{"compound": "Sr2Ga2Al", "space_group": "C2/m", "system": "Ge substituting for Ga (9-fold site), 1 in 12", "method": "r²SCAN", "unit-cell parameter a [Å]": 11.49, "b [Å]": 4.656, "c [Å]": 11.40, "average distance from the dopant site to its 2 nearest neighbors [Å]": 2.710, "volume change per atom [%]": -0.587}
{"compound": "Bi1 Ni1 Zr1", "space_group": "Cmcm, orthorhombic", "system": "two-dimensional crystal, 2 layers thick", "method": "r2SCAN+D3(BJ)", "theoretical electronic band gap [eV]": 0.0}
{"compound": "γ′-gallium(II) selenide", "method": "PET-OMAD-S+D3(BJ) (machine-learned potential)", "volume per atom [A^3/atom]": 23, "measured": "GaSe (P63/mmc): volume = 24.13 Å³/atom (diffraction)"}
{"compound": "β-tantalum heminitride", "system": "As atom occupying a N lattice site (site 2 of 2), 1 of 9 replaced", "method": "rev-vdW-DF2", "D(E) averaged from about 0.4 eV below to about 0.4 eV above E_F [states/eV per atom]": 0.407}
{"compound": "H6 K1 Ru1 Y1", "space_group": "F-43m, cubic", "system": "Ba atom occupying a K lattice site, 1 of 8 replaced", "method": "LDA", "remark": "doubtful", "total spin magnetic moment of the cell [μB]": 0.020, "maximum local spin moment [μB]": 0.001}
{"compound": "MnCu2Al Heusler alloy", "space_group": "Fm-3m, cubic", "method": "r2SCAN+SOC", "magnetization M [μ_B/atom]": 0.9, "measured": "saturation moment per atom = 1 μB (L2_1 (Heusler), approximate, per Mn atom, fully ordered, extrapolated to 0 K)"}
{"compound": "Cd1 S4 Zn3", "space_group": "R3m, rhombohedral", "system": "(11-20) surface, film thickness 3.9 Å", "method": "PBEsol", "surface formation energy [J/m2]": 0.4}
{"compound": "VNiGa", "space_group": "I4mm", "system": "neutral Ni vacancy, 27-atom cell", "method": "r²SCAN", "D(E) averaged from about 0.4 eV below to about 0.4 eV above E_F [states/eV per atom]": 0.713}